r2SCAN+rVV10 gives beta-lead monoxide in Pbcm, no. 57 (uniaxial strain ∥ [010]: +1%) an onset energy of strong light absorption (abs. coeff. 10/μm) of 2.983 eV, a spectral reflectance at 589 nm of 22.23 %, a real refractive index (589 nm) of 2.784, an extinction coefficient at 589 nm of 0.000, a real refractive index (193 nm) of 1.944 and an extinction coefficient at 193 nm of 1.550. Experiment gives unstrained PbO (massicot, Pbcm) a refractive index of 2.61 (at 589 nm).
PBEsol gives ScGa2 in P6/mmm, no. 191 a calculated band gap of 0.00 eV.
PBEsol predicts that Mn2GeAl in P4/mmm has an average DOS within approximately ±0.2 eV of the Fermi level of 1.050 states/eV per atom, an average v_F of 2.382 10⁵ m/s, a spin polarization near E_F of -81.26 %, a highest spin moment of any atom of 1.296 μ_B, an E_MAE (easy axis > 0) of -0.043 meV per atom and a magneto-crystalline anisotropy energy (MAE) per volume (positive values favour an easy axis) of -0.568 MJ/m³.
PBEsol predicts that UNi6Ge6 in P6/mmm has an average DOS within approximately ±0.4 eV of the Fermi level of 1.024 states/eV per atom, a spin polarization near E_F of 34.39 %, a Voigt–Reuss–Hill shear modulus of 54.24 GPa, a Hill-averaged Young's modulus of 146.4 GPa, an elastic stiffness c11 of 218.7 GPa and an elastic stiffness c12 of 132.7 GPa.
r2SCAN predicts that Mg2GdAg in I4/mmm, no. 139 (under 4.5 GPa) has an average DOS within approximately ±0.4 eV of the Fermi level of 0.401 states/eV per atom and a highest spin moment of any atom of 7.042 μ_B.
PBEsol gives CoCd in P6/mmm (spins up-up-down) (remark: doubtful) a net magnetic moment μ of 0.14 μ_B/atom.
LDA predicts that ZnSnGePAs in P1 (+1% biaxial strain in the (001) plane) has a strain energy of 1.805 meV per atom and a direction-averaged in-plane stress σ_ip (positive for tension) of 1.350 GPa.
SevenNet-0 (machine-learned potential) predicts that Al2B6N5P3 in P3m1 has a Voigt–Reuss–Hill shear modulus of 52.73 GPa, a Hill-averaged Young's modulus of 146.6 GPa, an elastic stiffness c11 of 270.1 GPa, an elastic stiffness c12 of 218.6 GPa, an elastic stiffness c13 of 148.9 GPa and an elastic stiffness c33 of 434.0 GPa.
PET-MAD-S 1.6 (machine-learned potential) gives Cs3AlF6 (tricesium hexafluoroaluminate) in I4/m, no. 87 a lowest zone-centre optic mode frequency (negative when imaginary) of 19.94 1/cm.
rMS-RPBEl gives Ru7Si2O12 in C2/c a calculated band gap of 0.00 eV.
r2SCAN+SOC predicts that Sr3Cu2Fe2O5Se2 in I4/mmm has a net magnetic moment μ of 0.66 μ_B/atom.
HSE06 gives BaTiSn2O6 in P4mm, no. 99 a calculated minimum direct band gap of 3.298 eV.
SevenNet-l3i5 (machine-learned potential) predicts that MnAl in Pm-3m has a cell volume per atom of 12.8 Å³/atom.
r2SCAN+D3(BJ) predicts that NbTe2 (niobium ditelluride) in P-6m2, no. 187 has a cell volume per atom of 26.6 Å³/atom. As measured, NbTe2 (C2/m) has a volume of 26.20 Å³/atom (diffraction).
HSEsol predicts that Cu2TiSe2Te in Imm2, no. 44 has a calculated minimum direct band gap of 1.295 eV.
MS0 predicts that CdPbMg2O4 in Pmm2, no. 25 (remark: doubtful: it includes the strain energy of another functional's geometry) has a heat of formation of -1.64 eV per atom.
MACE-MPA-0 (machine-learned potential) gives HfTiMo2O10 in P-1, no. 2 a bulk modulus of 45 GPa.
HSE06 predicts that vacancy-ordered double perovskite rubidium hexachloroplatinate(IV) (under biaxial strain of +0.5% in the (001) plane) (remark: doubtful: the result may have an error that comes from the set-up or the analysis) has an electron effective mass of 0.72 m₀.
SevenNet-0 (machine-learned potential) gives TaNi3 in P6_3/mmc, no. 194 a heat of formation of -0.39 eV per atom.
PBEsol gives LaCuOS (lanthanum copper oxysulfide) in P4/nmm, no. 129 a cell volume per atom of 16.2 Å³/atom. Experiment gives it a volume of 17.00 Å³/atom (diffraction).
MACE-MPA-0 (machine-learned potential) gives Al4BP5 in I-4m2, no. 119 (lattice parameters set to Ga4BP5 values) a Voigt–Reuss–Hill shear modulus of 43.38 GPa, a Hill-averaged Young's modulus of 113.5 GPa, an elastic stiffness c11 of 163.0 GPa, an elastic stiffness c12 of 49.76 GPa, an elastic stiffness c13 of 80.57 GPa and an elastic stiffness c33 of 143.4 GPa.
HISS predicts that IrCuN4 in Cmmm, no. 65 has an average DOS within approximately ±0.2 eV of the Fermi level of 0.372 states/eV per atom.
r2SCAN gives Ta3Cr2 in I4/mmm, no. 139 a heat of formation of 0.09 eV per atom.
MGGAC gives GeIBr2 in C2/m, no. 12 (under 2 GPa) a calculated minimum direct band gap of 3.209 eV.
r2SCAN predicts that BaRhIrSn2 in I-4m2, no. 119 ((100) in-plane biaxial strain of +2.4%, no out-of-plane cell relaxation) has an avg. NN distance r_NN of 2.828 Å, a shortest Ir–neighbor distance in the first coordination shell of 2.621 Å and a longest Ir bond length in the first coordination shell of 2.639 Å.
HSE06+D3 predicts that C34H44 in P-1 (at 4.5 GPa) has a calculated band gap of 1.84 eV.
r2SCAN gives ZrSnPt2S8 in C2/m, no. 12 (lattice parameters set to TiSnPt2S8 values) (remark: doubtful) a directional harmonic mean hole mass ⟨1/m_h*⟩⁻¹ of 0.837 m₀.
LDA gives Mg2RhCuO6 in R3, no. 146 (remark: doubtful: it includes the strain energy of another functional's geometry) a heat of formation of -1.74 eV per atom.
rev-vdW-DF2 predicts that W2MoS4Se2 in P-6m2, no. 187 has a cell volume per atom of 19.4 Å³/atom.
N12 predicts that Al7N2P2As3 in Cm (on the lattice of Ga7N2P2As3) has a calculated band gap of 0.97 eV.
LDA predicts that C8H26Al2N4 in P-1, no. 2 (under 1.5 GPa) has an electron effective mass of 1.06 m₀.
r2SCAN+SOC gives HfNb3C3Si in R3m, no. 160 an average DOS within approximately ±0.2 eV of the Fermi level of 0.451 states/eV per atom.